## SnSi5C6 in No. 146, +1.6% biaxial strain parallel to (0001), zero out-of-plane strain
GFN1-xTB (tight binding) results
CBM effective mass: 0.63 m_e

## MgGe2O5 in No. 63, at 5 gigapascals
DFT (PBEsol) results
cell volume per atom: 10.4 A^3/atom

## Na3Cu5O4 in No. 8, biaxially strained by -0.8% in the (001) plane
DFT (PBEsol) results
remark: doubtful
average in-plane stress (tensile positive): -0.468 GPa

## NbMo2CrN4 in No. 10, biaxially strained by +3% in the (100) plane
AM05 results
total magnetic moment per atom: 0.15 μ_B/atom

## VRuO3 in R3c
DFT (PBE) results
total magnetic moment per atom: 0.20 μ_B/atom

## RbLaSn2O6 in No. 121
DFT-LDA results
remark: doubtful
orientationally averaged effective hole mass (harmonic average): 1.391 m_e

## cubic double perovskite Sr2ZnMoO6, biaxially strained by +1.5% in the (110) plane
DFT (PBEsol) results
theoretical smallest direct gap: 2.299 eV

## Sb4AlGaN3P3 in No. 156
PET-OMat-S (machine-learned potential) results
remark: without LO-TO splitting
ω_max(Γ): 721 cm^-1

## Mg5ZnO6 in No. 65
DFT (r2SCAN) results
theoretical energy band gap: 3.54 eV

## AlSb in Cmcm, +3% uniaxial strain along [010], other dimensions held
DFT (PBE) results
remark: doubtful
elastic strain energy: 2.051 meV atom⁻¹

## ScLuTa2O8 in No. 3
DFT (PBE) results
enthalpy of formation: -3.21 eV/atom

## Cs2AlGaS4 in No. 5, biaxially strained by -1.2% in the (001) plane
DFT (PBEsol) results
cell volume per atom: 29.6 A^3/atom

## AlPS4 in No. 82
PET-OMAD-S (machine-learned potential) results
B_0: 24 GPa

## SnGeSSe, two-dimensional crystal
DFT (PBEsol) results
remark: doubtful
valence band maximum below the vacuum level: 4.73 eV

## TiCd in No. 221
DFT (PBE) results
remark: doubtful: it includes the strain energy of another functional's geometry
total-energy difference E − E_P4/nmm: 147.5 meV atom⁻¹

## NaYbS2 in R-3m, -2% uniaxial strain along [0001]
LAK results
remark: 4f levels left out
elastic strain energy: 1.759 meV atom⁻¹
σ (uniaxial, tension positive): -1.311 GPa

## Sr3ZrHfTiO9 in No. 38, at 20 gigapascals
DFT-LDA results
maximum first-shell bond length around zirconium: 2.026 Å
relative volume change: -8.619 %

## Al2SbAs in No. 160, biaxially strained by -0.8% in the (0001) plane
PET-OMat-S (machine-learned potential) results
elastic strain energy: 1.273 meV atom⁻¹
average in-plane stress (tensile positive): -0.979 GPa

## cubic GeTe in No. 225
PET-OMAD-S (machine-learned potential) results
VRH shear modulus G: 31.52 GPa
Hill Young's modulus E_H: 78.92 GPa
C11: 152.6 GPa
C12: 3.16 GPa
C44: 16.12 GPa
Poisson's ratio from the Hill-averaged bulk and shear moduli: 0.252
lab value: GeTe (R3m): shear modulus 23.4 GPa (ultrasonic pulse-echo time of flight), Young's modulus 50.9 GPa (resonant ultrasound spectroscopy at room temperature), Poisson's ratio 0.27 (resonant ultrasound spectroscopy at room temperature)

## YScTaNbO8 in P2
LAK results
orientationally averaged effective hole mass (harmonic average): 2.070 m_e

## BC2N in No. 25, uniaxial strain ε = +1.5% along [010]
HSE06@PBE results
theoretical smallest direct gap: 2.911 eV

## 2H-CuAlO2 in P63/mmc, +2.4% biaxial strain in the (0001) plane
DFT (PBEsol) results
remark: without LO-TO splitting
ω_max(Γ): 806 cm^-1
lab value: unstrained CuAlO2 (delafossite, R-3m): highest zone-centre phonon 767 cm⁻¹ (powder, Raman spectroscopy)

## WMoS2Se2 in No. 156, +4.5% biaxial strain parallel to (0001), zero out-of-plane strain
PBE0@PBE results
theoretical energy band gap: 1.47 eV
lab value: WMoS2Se2 (alloy, P63/mmc): optical gap 1.74 eV (nanostructure, UV-Vis absorbance)

## MgSe2O5 in No. 15, uniaxial strain ε = -2.4% along [001]
DFT (PBEsol) results
theoretical smallest direct gap: 3.473 eV

## MgAl2SnO6 in No. 155
DFT (r2SCAN) results
enthalpy of formation: -2.64 eV/atom

## SnSi3Ge4 in No. 115, +1.6% uniaxial deformation along [001], cell otherwise fixed
DFT (PBEsol) results
theoretical energy band gap: 0.15 eV

## LaSc2YO6 in No. 155
DFT (PBEsol) results
CBM effective mass: 0.79 m_e

## Ti5MnBi2 in No. 140
DFT (PBE) results
total magnetic moment per atom: 0.00 μ_B/atom

## La3Y3TaNbSe14 in No. 1
DFT (PBEsol) results
remark: doubtful
CBM effective mass: 1.20 m_e

## Nb3Ni20B6 in Fm-3m
DFT (PBE) results
total magnetic moment per atom: 0.00 μ_B/atom

## InGaPAs in No. 25
WC results
enthalpy of formation: -0.26 eV/atom

## InAlB2As4 in No. 160
DFT (PBE) results
electronic DOS in a window of about ±0.2 eV centered on the Fermi energy: 0.072 states/eV per atom